First-principles data

| compound | symmetry | case | expt. | theory | formation enthalpy [eV atom⁻¹] |
|---|---|---|---|---|---|
| RbPrO2 | R-3m | - | - | DFT (r2SCAN) | -2.77 |
| PbMgTi2O6 | R-3 | - | - | DFT (r2SCAN) | -2.87 |
| hexagonal NaLa<sub>3</sub>Se<sub>5</sub> | P6<sub>3</sub>/mcm | - | - | DFT (r2SCAN) | -2.13 |
| hexagonal ScMg | P-6m2 | - | - | DFT-PBE | 0.08 |
| tetragonal KRh<sub>2</sub>P<sub>2</sub> | I4/mmm | - | - | DFT (LDA) | -0.79 |
| rhombohedral Ta<sub>3</sub>C<sub>2</sub> | R-3m | - | - | DFT (r2SCAN) | -0.71 |
| Mn2HgSb2 | I4/mmm | - | - | DFT (r2SCAN) | -0.01 |
| tetragonal LiSrBiS | P4/nmm | no spin | - | DFT (r2SCAN) | -1.30 |
| monoclinic SmTl<sub>9</sub> | C2/m | - | - | DFT (r2SCAN) | -0.06 |
| monoclinic BaMn<sub>2</sub>O<sub>4</sub> | P2<sub>1</sub>/c | - | - | r2SCAN+U+rVV10 | -2.38 |
| rhombohedral Sr<sub>3</sub>Pt<sub>17</sub>Au<sub>5</sub> | R3m | - | - | DFT (r2SCAN) | -0.39 |
| tetragonal lanthanum oxyfluoride | - | - | LaOF (R-3m): formation enthalpy -1211 kJ/mol (powder, 298 K, oxide melt drop solution calorimetry) | hybrid DFT (HSE06) | -4.01 |
| rhombohedral Li<sub>7</sub>N<sub>2</sub>F | R-3m | - | - | DFT-PBE | -0.83 |
| monoclinic Hf<sub>5</sub>Sn<sub>2</sub>S<sub>12</sub> | C2/m | - | - | DFT-PBE | -1.32 |
| monoclinic HoAu<sub>3</sub> | P2<sub>1</sub>/m | - | - | DFT-PBE | -0.71 |
| triclinic Mg<sub>5</sub>O<sub>3</sub>(TeO<sub>3</sub>)<sub>2</sub> | P1 | - | - | r2SCAN+rVV10 | -2.24 |
| MoO(OH) | R3m | - | - | r2SCAN+U | -1.62 |
| rhombohedral NaAgI<sub>2</sub> | R-3m | - | - | DFT (r2SCAN) | -0.78 |
| trigonal RbCd<sub>4</sub>S<sub>4</sub>Br | P3m1 | - | - | DFT (r2SCAN) | -0.98 |
| orthorhombic CuHgSbTeSe<sub>2</sub> | Cmc2<sub>1</sub> | - | - | r2SCAN+rVV10 | -0.14 |
| MnVO3 | P-1 | - | - | r2SCAN+U | -2.33 |
| WN | Pm-3m | no spin | WN (δ, WC-type, P-6m2): formation enthalpy -24.5 kJ/mol, or -0.127 eV/atom (298 K) | DFT (r2SCAN) | -0.48 |
| orthorhombic zinc indium sulfide (ZnIn<sub>2</sub>S<sub>4</sub>) | Pbam | - | - | DFT-PBE | -0.51 |
| tetragonal zinc hexafluorogermanate (ZnGeF<sub>6</sub>) | P4<sub>2</sub>nm | - | - | hybrid DFT (HSE06) | -2.54 |
| tetragonal Sr<sub>4</sub>Ti<sub>2</sub>Sb<sub>2</sub>O<sub>11</sub> | I4/m | - | - | DFT (r2SCAN) | -2.79 |
| rhombohedral LaMn<sub>6</sub>SiO<sub>12</sub> | R-3 | - | - | DFT (r2SCAN) | -2.41 |
| CaBe2Si2O7 | Pmn21 | - | - | DFT (r2SCAN) | -3.08 |
| Sr5Co2Fe2O11 | I4/mmm | - | - | r2SCAN+U | -2.32 |
| cubic CdZn<sub>3</sub>S<sub>4</sub> | P-43m | - | - | DFT (r2SCAN) | -0.92 |
| orthorhombic MnRuOs | Amm2 | - | - | DFT-PBE | 0.01 |
| orthorhombic FeCrO<sub>4</sub>Br | Imm2 | - | - | r2SCAN+U+rVV10 | -1.35 |
| monoclinic titanium trichloride (TiCl<sub>3</sub>) | C2/m | - | TiCl3 (D0_5, R-3): formation enthalpy -714.2 kJ/mol (298 K) | r2SCAN+U+rVV10 | -1.90 |